* CoCuNiPt (Pmmm): PET-OMat-S (machine-learned potential) (remark: without LO-TO splitting) highest optical phonon frequency at Γ 235 cm⁻¹
* TiAl (P-6m2): MEAM (force field) (remark: without LO-TO splitting) highest optical phonon frequency at Γ 434 cm⁻¹
* hcp Co, (0001) biaxial strain, ε = +1.2%: DFT (r2SCAN) (remark: doubtful: the result may have an error that comes from the set-up or the analysis; without LO-TO splitting) highest optical phonon frequency at Γ 121 cm⁻¹
* GeLa2 (P6_3/mmc): PET-OMat-S (machine-learned potential) (remark: without LO-TO splitting) highest optical phonon frequency at Γ 149 cm⁻¹
* C2HfSi (R3m): PET-MAD-S 1.6 (machine-learned potential) (remark: without LO-TO splitting) highest optical phonon frequency at Γ 808 cm⁻¹
* Hf2GeNbO8 (Pmm2): PET-OMat-S (machine-learned potential) (remark: without LO-TO splitting) highest optical phonon frequency at Γ 688 cm⁻¹
* orthorhombic tridymite (SiO2) (C2221), -0.8% uniaxial strain along [100]: DFT (r2SCAN) (remark: without LO-TO splitting) highest optical phonon frequency at Γ 1258 cm⁻¹ [experiment: unstrained SiO2 (rutile (stishovite), P42/mnm): highest zone-centre phonon = 967 cm⁻¹ (Raman scattering)]
* HgZnAsI (P3m1): PBEsol+D3(BJ) (remark: without LO-TO splitting) highest optical phonon frequency at Γ 257 cm⁻¹